DFT results

LDA run on alpha-GeSe (space group Pnma), +1.5% uniaxial strain along [001] (remark: doubtful: it relaxed to a cell whose proportions differ from the given one's by over 8%) finished: effective mass of electrons = 0.20 m_0
vdW-DF-cx run on w-boron nitride (space group P63mc), +0.8% biaxial strain in the (11-20) plane finished: effective mass of electrons = 0.42 m_0
PBE run on potassium metatantalate (space group R3m) finished: effective mass of electrons = 0.47 m_0; vs expt.: KTaO3 (perovskite, Pm-3m): electron mass 0.69 m_e
r²SCAN+rVV10 run on In2ScAlN4 (space group Cm) finished: effective mass of electrons = 0.21 m_0
PBE run on FeLaCa2O6 (space group R-3) finished: effective mass of electrons = 1.10 m_0
PW91 run on Cu3TeS3Cl (space group R3m), +0.5% biaxial strain in the (11-20) plane finished: effective mass of electrons = 0.38 m_0
PBE run on BiSb5Te9, free-standing 2D crystal, +2% uniaxial strain along a shortest lattice vector, other dimensions held finished: effective mass of electrons = 0.09 m_0
PW91 run on AlSr2SbO6 (space group Fm-3m) finished: effective mass of electrons = 0.28 m_0
PBE run on TiHfY2O7 (space group Cm), at 5 GPa finished: effective mass of electrons = 2.56 m_0
r2SCAN run on rock-salt silver monobromide finished: effective mass of electrons = 0.22 m_0; vs expt.: electron mass 0.289 m_e
PBE run on Sn2GeSiO8 (space group Cmmm) finished: effective mass of electrons = 0.21 m_0
BLYP run on SnHfO4 (space group P-4m2) finished: effective mass of electrons = 0.30 m_0
rSCAN run on MoWSe2Te2 (space group Imm2), +3% uniaxial strain along [001] finished: effective mass of electrons = 0.57 m_0
TASK run on PbCaSn2O6 (space group P4/mmm) finished: effective mass of electrons = 0.27 m_0
PBE run on γ-tellurium(IV) oxide, +2% biaxial strain in the (100) plane, other dimensions held finished: effective mass of electrons = 0.74 m_0
PBE+D3(BJ) run on PtZrS4 (space group P2/m), -3% biaxial strain in the (100) plane (remark: doubtful) finished: effective mass of electrons = 0.64 m_0
GLLB-SC run on rock-salt strontium monoselenide (space group Fm-3m) finished: effective mass of electrons = 0.41 m_0
r2SCAN run on YKS2 (space group R-3m), +1% uniaxial strain along [11-20] (remark: doubtful) finished: effective mass of electrons = 0.58 m_0
PBE+U run on CoCdF4 (space group Cmmm) finished: effective mass of electrons = 0.47 m_0
PBEsol run on ScLaS3 (space group Pnma), -1.5% biaxial strain in the (010) plane (remark: doubtful) finished: effective mass of electrons = 0.68 m_0
PBE+D3(BJ) run on W4Se7Te (space group P3m1), -1.5% biaxial strain in the (0001) plane finished: effective mass of electrons = 0.43 m_0
r2SCAN run on CsKH6PbO6 (space group R3) finished: effective mass of electrons = 0.51 m_0
PBE run on VTaO5 (space group Cm), +4.5% uniaxial strain along [100] (remark: doubtful) finished: effective mass of electrons = 3.72 m_0
mBJ run on antiferrodistortive strontium titanium trioxide, -3.6% biaxial strain in the (001) plane finished: effective mass of electrons = 0.92 m_0; vs expt.: unstrained SrTiO3 (I4/mcm): electron mass 1.5 m_e (single crystal, quantum oscillations)
LDA run on GaAl4Sb5 (space group R3m), +1.5% biaxial strain in the (0001) plane finished: effective mass of electrons = 0.07 m_0
rev-vdW-DF2 run on MgGeO2 (space group Cmc21), +0.75% uniaxial strain along [010] finished: effective mass of electrons = 0.42 m_0
PBE run on PtSnZr2S8 (space group C2/m), +2.4% biaxial strain in the (100) plane, other dimensions held (remark: doubtful) finished: effective mass of electrons = 0.47 m_0
SCAN run on Cd7SeSTe5 (space group Cm) finished: effective mass of electrons = 0.08 m_0
LDA run on aluminium nitride (space group Pa-3) finished: effective mass of electrons = 0.25 m_0
PBE run on ScYAl2O6 (space group P4/mmm) finished: effective mass of electrons = 0.69 m_0
PBE run on trigonal Te (space group P3121) finished: effective mass of electrons = 0.07 m_0; vs expt.: electron mass 0.08 m_e (density-of-states)
r2SCAN run on SnTi2Sr3O9 (space group P4/mmm) finished: effective mass of electrons = 0.67 m_0